First-principles data

## Sc4As2Se3 (C2/m, No. 12), +3% axial strain in the [010] direction
AM05 results
calculated min. direct gap: 0.621 eV

## indium selenide iodide (InSeI) (P3m1, No. 156), fixed InSeBr cell
rev-vdW-DF2 results
effective mass of electrons: 0.29 m₀

## Li2ScGaSe2Te2 (P1)
HSE06 results
calculated min. direct gap: 2.073 eV

## Ti2SnPtS8 (P3m1, No. 156)
HSE06 results
calculated min. direct gap: 1.217 eV

## MoCu3 (Fm-3m)
PBEsol results
ΔEf: 0.34 eV atom⁻¹

## MnIrNiAl (Pmmm)
r2SCAN results
remark: doubtful: it relaxed to a cell whose proportions differ from the given one's by over 8%
ΔEf: -0.65 eV atom⁻¹

## Re3Ir (Pm-3m, No. 221), biaxially strained by +2% in the (001) plane
SCAN results
DOS within ~0.2 eV of EF: 0.671 states/eV per atom
average vF: 5.991 10⁵ m/s
half-trace of the in-plane stress tensor (compression negative): 11.33 GPa

## Rh4Ni2In2BC (I4/mmm)
PET-OMat-S (machine-learned potential) results
ΔEf: -0.24 eV atom⁻¹

## RhCo6Pt (P4/mmm), -3% biaxial strain in the (100) plane
r2SCAN results
magnetic moment per atom: 1.60 μ_B/atom

## lead pyrotantalate (Pb2Ta2O7) (C2/m, No. 12)
r2SCAN results
effective mass of electrons: 1.06 m₀

## Ti2Co7 (C2/m, No. 12)
r2SCAN results
remark: doubtful
DOS within ~0.2 eV of EF: 0.888 states/eV per atom
spin polarisation near the Fermi level: -47.01 %
maximum spin magnetic moment on a single atom: 1.821 Bohr magnetons

## VMoP2 (P-3m1, No. 164)
HSE06 results
remark: doubtful: it includes the strain energy of another functional's geometry
configurational energy (P63/mmc ordering taken as zero): 37.04 meV per atom

## Sr2RuFeO6 (C2/m, No. 12), -0.5% axial strain in the [100] direction
BEEF-vdW results
remark: doubtful: the result may owe much to the strain of another method's geometry
magnetic moment per atom: 0.70 μ_B/atom

## NbW2S3Te3 (Cm, No. 8), biaxially strained by +2.4% in the (100) plane, cell otherwise fixed
rVV10 results
DOS within ~0.2 eV of EF: 0.391 states/eV per atom
strain energy: 10.41 meV per atom
half-trace of the in-plane stress tensor (compression negative): 2.851 GPa

## CdO (Fm-3m), +2% biaxial strain in the (001) plane
r2SCAN results
volumetric mass density: 8.021 g/cm³
average nearest-neighbor distance: 2.308 Å
smallest first-neighbour distance of oxygen: 2.308 Å
longest O–neighbour distance in the first coordination sphere: 2.400 Å
out-of-plane strain ε⊥ for the (001) orientation: -1.923 %
lab value: unstrained CdO (rock-salt, Fm-3m): density 8.15 g/cm³

## FeIn5 (I4/mcm)
r2SCAN results
cell volume per atom: 23.0 A^3/atom

## GaAl3N4 (R3m, No. 160)
r2SCAN results
calculated electronic band gap: 3.53 eV
lab value: Al0.75Ga0.25N (alloy, wurtzite, P63mc): band gap 5.25 eV (film, 300 K, deep-UV photoluminescence)

## Zn4SeTe2S (Cm, No. 8), -0.8% axial strain in the [001] direction
PBEsol results
directional harmonic mean hole mass ⟨1/mh*⟩⁻¹: 0.259 m₀
strain energy: 0.374 meV per atom
σ_uniaxial (tensile > 0): -0.577 GPa

## Ag2Nb2SeS5 (Cm), at 3 GPa
PBEsol results
remark: doubtful: the average over energy may be far from the value at the Fermi level itself, and can even change the other way
DOS within ~0.2 eV of EF: 0.452 states/eV per atom

## Rb2Zn2PAs (P3m1, No. 156)
HSE12s results
calculated min. direct gap: 0.605 eV

## Mg6SSeTe4 (P3m1, No. 156), strained +2.25% in shear between [0001] and [11-20]
r2SCAN results
directional harmonic mean hole mass ⟨1/mh*⟩⁻¹: 0.611 m₀
strain energy: 0.603 meV per atom
shear stress: 0.283 GPa

## Mg2ZnBN3 (I4/mmm)
PBEsol results
calculated electronic band gap: 0.00 eV

## Hf3RuRh2 (P4/mmm, No. 123)
PBEsol results
DOS within ~0.2 eV of EF: 0.747 states/eV per atom

## In4Al3P2As5 (R3m, No. 160)
PET-MAD-S 1.6 (machine-learned potential) results
incompressibility: 64 GPa

## yttrium sesquisulfide (Y2S3) (P21/m, No. 11), fixed Bi2S3 cell
HSE06 results
calculated min. direct gap: 3.007 eV
lab value: unstrained Y2S3 (monoclinic, P21/m): band gap 2.58 eV

## SrPt2PbGe (P4/nmm, No. 129)
r2SCAN results
DOS within ~0.2 eV of EF: 0.470 states/eV per atom

## YNiMn (Pmma)
PBEsol results
ΔEf: -0.06 eV atom⁻¹

## ZrTiCo2 (P42/mmc, No. 131)
r2SCAN results
magnetic moment per atom: 0.48 μ_B/atom

## LiAlSe2 (I-42d)
TASK results
effective mass of electrons: 0.40 m₀

## CePt (Cmcm, No. 63), +3.6% axial strain in the [100] direction
PBEsol results
cell parameter a: 3.925 Å
lattice parameter b: 10.89 Å
length of lattice vector c: 4.237 Å
volumetric mass density: 12.30 g/cm³
average nearest-neighbor distance: 2.922 Å
smallest first-neighbour distance of platinum: 2.922 Å
lab value: CePt (Cmcm): a = 3.884, b = 10.845, c = 4.516 Å (diffraction, on the paper's own axes)

## Mg2Au3Ag4 (C2/m, No. 12), under 20 GPa pressure
MS-PBEl results
cell volume per atom: 15.1 A^3/atom

## RbTe (P-62m, No. 189)
CHGNet 0.3.0 (machine-learned potential) results
cell volume per atom: 49.4 A^3/atom